When Ti<sub>2</sub>Sn<sub>2</sub>S<sub>7</sub>Se [P3m1, no. 156] (+0.8% [1-100] uniaxial strain) is calculated with PBE+D3(BJ), the cell length a is 3.560 Å, the c is 23.12 Å, the ρ is 4.184 g/cm3 and the mean transverse normal strain is -0.173 %.
When TiFe2 (P63/mmc) is measured, the ordered moment is 1.4 μB (for Fe, the largest, on the 6h site, at 4 K). When C14 Laves phase TiFe<sub>2</sub> is calculated with DFT (r2SCAN) (remark: doubtful), the N(E) within ~0.4 eV of E<sub>F</sub> is 0.685 states/eV per atom, the spin polarisation of the electronic states near the Fermi level is -11.77 % and the highest spin moment of any atom is 2.204 Bohr magnetons.
We ran HSE06@PBE on In<sub>3</sub>GaSe<sub>4</sub> [P3m1, no. 156] (-2% biaxial strain parallel to (0001)) and found that its calculated lowest direct bandgap is 1.361 eV.
When HfNbGe2Si2 [C2] (-1% uniaxial strain along [010]) is calculated with PET-OMat-S (machine-learned potential), the volume is 16 Å3/atom.